Simulation summary

| Formula | Symmetry | System | experiment | Theory | Remark | Magnetic moment per atom [μB/atom] |
|---|---|---|---|---|---|---|
| Mn4SnC2As | P-6m2 | lattice parameters set to Mn4GeC2As values | - | PBEsol | - | 0.8 |
| intermetallic Sc3RhCo2 | I4/mmm | - | - | PBEsol | - | 0.0 |
| MnCo3 | P-6m2 | - | Co0.75Mn0.25 (alloy, Fm-3m): saturation moment per atom 0.5 μB (magnetisation) | rVV10 | doubtful | 0.8 |
| tantalum osmium silver oxide TaOsAgO6 | P312 | under biaxial strain of -1% in the (0001) plane | - | LDA | - | 0.1 |